DFT results

cubic Cs₂RbLaF₆ (Fm3̄m, no. 225) by GGA-PBE => formation energy -3.26 eV/atom
LiAs2F7 (Imm2) by r²SCAN+rVV10 => volume 13.6 Å³/atom
Bi2TeSe (P3m1) by r²SCAN+rVV10 => formation energy -0.30 eV/atom
delta′-niobium nitride by r²SCAN => density 8.33 g/cm³, energy above competing phases 27 meV/atom, cohesive energy 6.92 eV/atom, states at Fermi level 0.17 per eV per atom [lab value: NbN (fcc, Fm-3m): density 8.47 g/cm³; NbN (phase not stated): cohesive energy 347 kcal/mol, or 7.52 eV per atom]
antifluorite Li2S (Fm-3m) by GGA-PBEsol => volume 15.1 Å³/atom [lab value: volume 15.62 Å³/atom (diffraction)]
orthorhombic Cs₂SrMgBi₂ (Pccm, no. 49) by GGA-PBE => formation energy -0.59 eV/atom
rhombohedral LaBiOSe₂ (R3̄m, no. 166) by r²SCAN+rVV10 => energy of the cheapest swap of two unlike atoms 1.69 eV
monoclinic NdO(OH) (P2₁, no. 4) by HSE (remark: 4f levels left out) => calculated least direct gap 5.77 eV
FeI2 (C2/m) by r²SCAN+U+rVV10 => largest atomic moment 3.64 μB, lead of parallel spins over the best other order -2 meV per magnetic atom [lab value: FeI2 (P-3m1): ordered moment 3.7 μB (for Fe)]
TcMn2 (Cmcm) by r²SCAN => formation energy 0.00 eV/atom
triclinic LiFeVO₄F (P1̄, no. 2), element: Li by r²SCAN+U => mean binding energy of the Li 5.26 eV per atom, mean voltage for removing all the Li 5.26 V, swelling with the Li, against the emptied crystal 7.1 %, energy above rivals with all the Li removed 153 meV per atom, mean voltage of taking out all its Li 5.26 V
tetragonal Cu₄TiS₄ (I4̄2m, no. 121) by HSE => calculated band gap 2.48 eV
LiNi3Fe2O8 (R-3m) by r²SCAN+U => formation energy -1.37 eV/atom
NaSr2RhO6 (P21/c) by GGA-PBEsol => density 5.02 g/cm³, states at Fermi level 0.74 per eV per atom
tetragonal CsZn₄P₃ (P4/mmm, no. 123) by DD-RSH-CAM with spin-orbit coupling => calculated excess of the least direct gap over the band gap by DD-RSH-CAM 0.00 eV
rhombohedral ZrIBr (R3m, no. 160) by r²SCAN+rVV10 => calculated band gap 0.76 eV
B2 strontium telluride by r²SCAN+rVV10 => magnetic moment 0.00 μB/atom
V2BO4 (Pnma) by r²SCAN => magnetic moment 0.01 μB/atom
Cu3CoO4 (Pmma) by r²SCAN+U => formation energy -0.89 eV/atom
orthorhombic NbCI (Pmmn, no. 59) by r²SCAN+rVV10 => density 5.59 g/cm³, cohesive energy 5.62 eV/atom, states at Fermi level 0.01 per eV per atom
trigonal Ti₃Te₄ (P3̄m1, no. 164) by r²SCAN+D4 => density 6.16 g/cm³, energy above competing phases 82 meV/atom, states at Fermi level 0.56 per eV per atom
monoclinic Cs₂MgCrCl₆ (C2/m, no. 12) by r²SCAN+rVV10 => magnetic moment 0.00 μB/atom
HfZrO2 (P-6) by r²SCAN => shear modulus 134 GPa, Young's modulus 334 GPa
monoclinic NbSiBr₈ (C2/m, no. 12) by r²SCAN+rVV10 => density 3.70 g/cm³, energy above competing phases 28 meV/atom, cohesive energy 3.29 eV/atom